BaAl2 (C2/m) was studied in DFT (r2SCAN), where its volume equals 29.1 Å³/atom. NaBaNpCl6 (P-31c) was studied in r2SCAN+U, where its volume equals 32.6 Å³/atom. Within r2SCAN+U+rVV10, NaCu2HgCl6 (C2/c) is found to have a volume of 23.6 Å³/atom. rock-salt TmSb was studied in r2SCAN+rVV10, where its volume equals 28.1 Å³/atom. In the lab, it shows a volume of 29.65 Å³/atom (diffraction). C8H7Cl4N2O2 (P21/m) was studied in r2SCAN+rVV10, where its volume equals 11.5 Å³/atom. Measurements on C8H7Cl4N2O2 (P21/m) find a volume of 11.99 Å³/atom (100 K, diffraction). Within r2SCAN+rVV10, Rb5H3Cl2 (C2/m) is found to have a volume of 29.9 Å³/atom. Within DFT (r2SCAN), RhZn6 (Cmmm) is found to have a volume of 14.8 Å³/atom. Ba2Rh5Sn4 (Fmmm) was studied in DFT (r2SCAN), where its volume equals 23.0 Å³/atom. HgCrIrO6 (C2) was studied in DFT (r2SCAN), where its volume equals 12.1 Å³/atom. Within DFT (r2SCAN), CuGe12Si16P3 (P1) is found to have a volume of 20.7 Å³/atom. Within DFT (r2SCAN), La3CuSi2 (Pnma) is found to have a volume of 26.4 Å³/atom. ZrPd6Pt2 (C2/m) was studied in DFT (r2SCAN), where its volume equals 15.6 Å³/atom.